LAK predicts that KTiOTe (space group Pmm2) (using the KTiOSe cell parameters) has a density of states within about 0.2 eV of the Fermi energy of 0.111 states/eV per atom, a spin polarisation in the vicinity of the Fermi level of 43.97 % and a maximum site-projected spin moment of 0.910 Bohr magnetons.
HSE06@PBE predicts that In3GaSe3S (space group P3m1) (biaxial ε_∥ = +1.5%, (0001) plane) has a computed band gap of 0.82 eV.
MACE-MPA-0 (machine-learned potential) gives Mg2Au3Zn (space group R-3m) (remark: without LO-TO splitting) an ω_max(Γ) of 251 1/cm.
PET-OMAD-S (machine-learned potential) gives Ga2AlSbAs2 (space group I-4m2) a stiffness matrix element C44 of 43.73 GPa, a ν (Hill average) of 0.260, an empirically predicted hardness H_V of 5.013 GPa, a longitudinal wave speed c_L in a polycrystal of 4.559 km/s, a transverse acoustic velocity v_T in polycrystalline form of 2.597 km/s and a Debye temperature Θ_D from the average sound velocity of 295.4 K.
PBE+SOC predicts that Mo4Se7Te (space group Pm) has a harmonic average of the effective mass of holes over crystal directions of 0.929 mₑ.
r2SCAN predicts that rock-salt SrSe (space group Fm-3m) has a computed band gap of 2.69 eV. In experiments on it, the band gap is 3.81 eV (single crystal, optical spectra).
LAK predicts that Co2Li11 (space group I-43m) (remark: not the ground state) has a density of states within about 0.4 eV of the Fermi energy of 0.602 states/eV per atom, a spin polarisation in the vicinity of the Fermi level of -49.58 % and a maximum site-projected spin moment of 2.063 Bohr magnetons.
PBEsol gives Al3AsSe3 (space group R3m) an enthalpy of formation of -0.06 eV atom⁻¹.
PBE predicts that rhombohedral Bi (space group R-3m) (at 6 GPa) has a computed band gap of 0.00 eV. Measurements on Bi (R-3m) at ambient pressure find a smallest direct gap of 0.01 eV (semimetal, gap at L point, approximate).
HSE06 gives ordered Mg0.5Zn0.5O (space group P3m1) (biaxial ε_∥ = -1.5%, (0001) plane) a computed band gap of 3.42 eV. When Mg0.5Zn0.5O (alloy, P63mc) is measured, the band gap is 4.5 eV (film).
r2SCAN predicts that Hf4CN3 (space group Cmmm) (+3% biaxial strain in the (100) plane) has a density of states within about 0.2 eV of the Fermi energy of 0.261 states/eV per atom and a mean in-plane stress (negative in compression) of 15.60 GPa.
PBEsol predicts that CdPd6Au (space group P4/mmm) has a volume of 15.3 Å³ per atom.
r2SCAN predicts that LuNi2B2C (space group I4/mmm) (at 2 GPa) has a density of states within about 0.2 eV of the Fermi energy of 0.469 states/eV per atom.
PBEsol gives ScBN2 (space group R3m) (using the GaBN2 cell parameters) (remark: without LO-TO splitting) an ω_max(Γ) of 1173 1/cm.
PBE predicts that CoHg5O6 (space group P3m1) has a volume of 17.1 Å³ per atom.
SevenNet-l3i5 (machine-learned potential) predicts that SrHg2Si2 (space group Imm2) has a lowest ω_opt(Γ) (< 0 if imaginary) of -55.78 1/cm.